Simulation summary

monoclinic AlCu (C2/m, #12), (100) face, 3.8 Å thick film by DFT-PBEsol => D(E) averaged from about 0.2 eV below to about 0.2 eV above EF 0.514 states/eV per atom
monoclinic HfSnSe4 (P2/m, #10), free-standing 2D crystal, 1L nanosheet by PBE+D3(BJ) => D(E) averaged from about 0.2 eV below to about 0.2 eV above EF 0.197 states/eV per atom
monoclinic Pt3Ni4 (C2/m, #12), (100) face, 5.3 Å thick film by PET-OMat-S (machine-learned potential) => surface formation energy 2.41 J/m2
orthorhombic PdNiGeSi (Pmn2_1, #31), (100) face, 3.4 Å thick film by DFT-PBE => work function Φ 4.65 eV
Ga3PAsSb (Imm2) by DFT-PBE (remark: doubtful: the gap is so narrow that the bands may be crossed or inverted) => calculated electronic band gap 0.09 eV
HgSbSeS2, sheet by DFT-PBE => CBM depth below vacuum 4.75 eV
NbWO4, (010)-oriented film, ~11 Å thick ({110} of the parent tetragonal lattice), outermost O replaced by Se by DFT-PBE => calculated electronic band gap 0.00 eV
alpha-NiS (P63/mmc), Au substituting for Ni, 5.56% Au by RPBE => D(E) averaged from about 0.4 eV below to about 0.4 eV above EF 0.813 states/eV per atom
NiZnS4 (P21/c), (010) surface, 11.4 Å film by DFT-r2SCAN => surface formation energy 0.31 J/m2
L21 FeCo2Ge, (110) face, 8.1 Å thick film by DFT-PBE => net spin moment 1.33 μB/atom
orthorhombic CuAl7 (Cmmm, #65), (010) face, 5.8 Å thick film by DFT-PBE => ⟨dNN⟩ 2.675 Å, extent of the slab's atomic coordinates along the surface normal 5.484 Å, shortest interatomic distance d_min 2.636 Å
tetragonal HfTiN2 (P4/mmm, #123), (110) face, 8.8 Å thick film by DFT (LDA) (remark: doubtful: it includes the strain energy of another functional's geometry) => surface formation energy 1.80 J/m2
hexagonal BP (P6_3/mmc, #194), free-standing 2D crystal, 4 monolayers by DFT-PBE => CBM depth below vacuum 5.26 eV
YGaAlN3 (Cm) by DFT-PBEsol (remark: doubtful) => direction-averaged hole mass mh (harmonic mean) 2.957 mₑ
triclinic Ga3Al9O16N2 (P1, #1), intermediate pair configuration by MACE-MPA-0 (machine-learned potential) => pair interaction energy E_int (negative values indicate attraction) 0.817 eV
tetragonal BaMnGe (P4/nmm, #129) by revTPSS => D(E) averaged from about 0.4 eV below to about 0.4 eV above EF 0.797 states/eV per atom, spin polarization around the Fermi energy -30.52 %, largest atomic spin magnetic moment 2.368 μB [experimental value: ordered moment 3.7 μB (powder, for Mn, neutron diffraction)]
monoclinic ZrO2 (P2_1/c, #14), neutral O vacancy (VO) (3-fold site), supercell of 24 atoms, under zirconium-rich conditions by DFT-PBE => formation energy 0.94 eV
orthorhombic GaAlAs2 (Pmc2_1, #26), (010) face, 20.8 Å thick film by PBEsol+D3(BJ) => VBM depth below vacuum 5.08 eV
tetragonal BaMn2As2 (I4/mmm, #139), Sr at the Ba position (SrBa), on 1 of 5 sublattice sites by MACE-MPA-0 (machine-learned potential) => substitution energy 0.01 eV
monoclinic Ga2Al3Sb4As (Cm, #8), neutral antisite Sb on the Al sublattice (SbAl) (site 2 of 3), 30-atom simulation cell by DFT-PBE (remark: doubtful) => net μ_spin per cell 0.221 μB, largest atomic spin magnetic moment 0.023 μB
orthorhombic Ta2O5 (Cmmm, #65), (010) face, 19.5 Å thick film by DFT-r2SCAN (remark: doubtful: it includes the strain energy of another functional's geometry) => surface formation energy 0.79 J/m2
orthorhombic In2GaP3 (Imm2, #44), (010) face, 18.2 Å thick film by rVV10 => CBM depth below vacuum 4.28 eV
TiRuV4W2O20 (Pm) by DFT-PBE => average volume per atom 15.9 Å3/atom
alpha-CTa2 (P-3m1, #164), (11-20) face, 6.2 Å thick film by DFT-PBEsol => ⟨dNN⟩ 2.114 Å, extent of the slab's atomic coordinates along the surface normal 4.571 Å, shortest interatomic distance d_min 2.089 Å
tetragonal Mg2SnSiN4 (I-4, #82), (100) face, 11.8 Å thick film by DFT-PBEsol => work function Φ 5.38 eV
cubic VN (F-43m, #216) by MACE-MPA-0 (machine-learned potential) => average volume per atom 10.4 Å3/atom [experimental value: VN (Fm-3m): volume 8.79 Å³/atom (diffraction)]
trigonal CdZnTe2 (P3m1, #156), Al at the Cd position (AlCd) (site 3 of 3), on 1 of 9 sublattice sites by DFT (LDA) (remark: doubtful: it includes the strain energy of another functional's geometry) => substitution energy 0.85 eV
In3Ga2P3As2 (Cm), neutral Ga-on-In antisite (next to 1 As and 3 P), 30-atom cell, from the pure elements by DFT-PBE => formation energy -0.24 eV
MoSiC2 (P63mc), (10-10) surface, 8.0 Å film by DFT-PBEsol => work function Φ 4.57 eV
tetragonal B2SbAs (P-4m2, #115), neutral As vacancy (VAs), 32-atom simulation cell by DFT-PBE => largest atomic spin magnetic moment 0.092 μB
ω-WB2, Cl at the B position (ClB) (site 2 of 3), on 1 of 32 sublattice sites by DFT-PBE => substitution energy 8.69 eV
rhombohedral Zn5Se2Te3 (R3m, #160), (11-20) face, 8.5 Å thick film by DFT-PBE => ⟨dNN⟩ 2.532 Å, extent of the slab's atomic coordinates along the surface normal 7.100 Å, shortest interatomic distance d_min 2.419 Å